Crystal  Symmetry  System  Functional  Refractive index at λ = 589 nm from the Bethe–Salpeter equation  lab value
rock-salt MgSe  Fm-3m  -1.5% uniaxial strain along [111]  HSE06+BSE  2.769  unstrained MgSe (rock salt, Fm-3m): refractive index 2.44 (at 589 nm)
SnTlF3  R-3  -  HSE06+BSE  2.165  -
CaRb2Cl2I2  I4/mmm  -  HSE06+BSE  1.916  -
Ga4CO4  Cmc2_1  -  HSE06+BSE  2.078  -
MgAl2O4 spinel  Fd-3m  +1.2% uniaxial strain along [111]  HSE06+BSE  1.779  unstrained MgAl2O4 (Fd-3m): refractive index 1.718 (powder, at 589 nm, grain immersion)
GeSiO4  I41md  +2% uniaxial strain along [110], other dimensions held  G0W0+BSE  1.913  -
MgSrSe2  R3m  -  HSE06+BSE  2.702  -
CdMgS2  R3m  +1.5% biaxial strain in the (0001) plane  HSE06+BSE  2.499  -
ZnBe2SSe2  Cmc2_1  -  G0W0+BSE  2.505  -
CsK2I3  P-3m1  -  HSE06+BSE  1.919  -
ilmenite-type ZnGeO3  R-3  -1.2% biaxial strain in the (0001) plane  HSE06+BSE  1.976  -
Ra2LaSbO6  R-3  -0.75% uniaxial strain along [11-20]  HSE06+BSE  2.127  -